First-principles data

strontium titanium zirconium oxide (SrTi2ZrO6) in No. 155
functional: DFT (LDA)
density of states within about 0.2 eV of the Fermi energy: 0.601 states/eV per atom
spin polarization around the Fermi energy: 17.49 %
maximum site-projected spin moment: 0.446 μ_B

GeSi5 in No. 156
functional: PW91
calculated band-gap energy: 0.59 eV

indium gallium aluminum phosphide (InGa4AlP6) in No. 156
functional: SevenNet-l3i5 (machine-learned potential)
volume per atom: 21.8 A^3/atom

CuO6Sr2Te in No. 225
functional: DFT (PBE)
modulus of rigidity (Hill average): 46.29 GPa
polycrystalline Young's modulus (Hill): 123.0 GPa
isotropic Poisson ratio (VRH): 0.328
polycrystalline longitudinal sound velocity: 5.615 km/s
transverse elastic wave velocity in the polycrystal: 2.838 km/s
elastic Debye temperature θD: 399.2 K
expt.: CuO6Sr2Te (I4/m): Debye temperature 381 K (polycrystal, calorimetric, T^3 term of the heat capacity below 10 K)

hafnium zirconium sulfide (HfZrS4) in No. 7, at the lattice parameters of HfTiS4
functional: DFT (PBE)
nearest-neighbor distance averaged over all atoms: 2.498 angstrom
mean Zr-site bond distance (CN = 7): 2.583 angstrom

mercury zinc sulfide (HgZnS2) in No. 156
functional: Stillinger-Weber (force field)
modulus of rigidity (Hill average): 27.97 GPa
polycrystalline Young's modulus (Hill): 75.65 GPa
elastic stiffness c11: 129.4 GPa
elastic stiffness c12: 66.76 GPa
elastic stiffness c13: 62.34 GPa
elastic stiffness c33: 127.4 GPa

magnesium iron telluride (Mg3FeTe4) in No. 115
functional: PET-OMat-S (machine-learned potential)
formation enthalpy: -0.56 eV atom⁻¹

Ba3RhVO7 in I4mm
functional: DFT (PBEsol)
density of states within about 0.4 eV of the Fermi energy: 0.394 states/eV per atom
spin polarization around the Fermi energy: -4.67 %
maximum site-projected spin moment: 0.169 μ_B

GeBi2Se2Te2, sheet
functional: HSE06@PBE
calculated lowest direct bandgap: 1.368 eV

indium aluminum oxide (InAlO3) in No. 146
functional: DFT (PBEsol)
volume per atom: 10.9 A^3/atom

lead platinum sulfide (PbPtS4) in No. 164, at the lattice parameters of SnPtS4
functional: PBE+D3(BJ)
remark: without LO-TO splitting
highest optical phonon frequency at Γ: 321 cm^-1

Cr3Si-type SiTa3, +1.5% uniaxial strain parallel to [110]
functional: DFT (PBE)
calculated density: 14.00 g cm⁻³
nearest-neighbor distance averaged over all atoms: 2.638 angstrom
minimum distance from Ta to its nearest neighbors: 2.556 angstrom
first-shell Ta bond distance (max.): 3.178 angstrom
mean transverse strain ε_trans: -0.480 %
expt.: unstrained SiTa3 (PTi3 type, P42/n): density 14.11 g/cm³